chalcopyrite AgGaTe₂, +1% axial strain in the [110] direction by HSE06 hybrid DFT → computed smallest direct gap 1.177 eV, hole mass (harmonic mean over directions) 0.212 m_e, energy relative to the unstrained cell 0.458 meV/atom, uniaxial stress, positive in tension 0.494 GPa [experiment: unstrained AgGaTe2 (I-42d): band gap = 1.32 eV]
MgHg₂ZnTe₄ (magnesium mercury zinc telluride) (space group R3m, rhombohedral) by HSE06 hybrid DFT → computed smallest direct gap 0.931 eV
Cu₄HF₃ (space group Pm3̄m, cubic) by TPSS → computed smallest direct gap 0.275 eV
Hf3SSeTe4 (space group P3m1), +1.6% biaxial strain in the (0001) plane, other dimensions held by mTASK (remark: doubtful: the gap is so narrow that the bands may be crossed or inverted) → computed smallest direct gap 0.864 eV
CuCd₂GaS₄ (copper cadmium gallium sulfide) (space group I4̄2m, tetragonal), ε = -1.5% along [001], all other strain components zero by HSE06 hybrid DFT → computed smallest direct gap 1.983 eV, hole mass (harmonic mean over directions) 0.781 m_e, energy relative to the unstrained cell 1.565 meV/atom, uniaxial stress, positive in tension -1.374 GPa
Cs2KCoC6N6 (space group Fm-3m) by HSE06 hybrid DFT → computed smallest direct gap 6.924 eV
C₆H₉N₃S₂ (space group P2₁, monoclinic), 0.5 GPa by PBEsol+D3(BJ) → computed smallest direct gap 1.734 eV
GeBi2S2Te2 (space group Pmm2), at 1 GPa by optB88-vdW (remark: doubtful: the gap is so narrow that the bands may be crossed or inverted) → computed smallest direct gap 0.191 eV
cubic perovskite BaTiO₃, (001) biaxial strain, ε∥ = -2.4%, ε⊥ = 0 by GW (G0W0 from PBE) → computed smallest direct gap 3.239 eV [experiment: unstrained BaTiO3 (Pm-3m): band gap = 3.41 eV (thermal gap from high-temperature equilibrium conductivity (above 600 C), conductivity minimum vs PO2)]
SrPtO3 (space group Imma) by r2SCAN meta-GGA → computed smallest direct gap 0.390 eV
InAl₅Sb₆ (indium aluminum antimonide) (space group Pm, monoclinic), (001) in-plane biaxial strain of +0.5% by DFT (PBEsol) → computed smallest direct gap 1.027 eV
B₄N₃P (space group Amm2, orthorhombic) by HSE06 hybrid DFT → computed smallest direct gap 1.449 eV